Calculated properties

PBE+D3(BJ) gives MoSTe (P3m1) (+0.5% biaxial strain parallel to (0001)) a volume per atom of 21 Å³ per atom.

optB88-vdW gives sapphire (Al2O3) (-1.2% biaxial strain parallel to (0001)) a volume per atom of 9 Å³ per atom. When unstrained Al2O3 (R-3c) is measured, the volume is 8.50 Å³/atom (diffraction).

GGA-PBEsol gives InGaO3 (Cm) (-1.5% uniaxial strain along [010]) a volume per atom of 12 Å³ per atom. When unstrained InGaO3 (P63/mmc) is measured, the volume is 11.42 Å³/atom (diffraction).

GGA-PBEsol predicts that Ta2WRu (P4/mmm) (uniaxial strain ε = -3% along [110]) has a volume per atom of 16 Å³ per atom.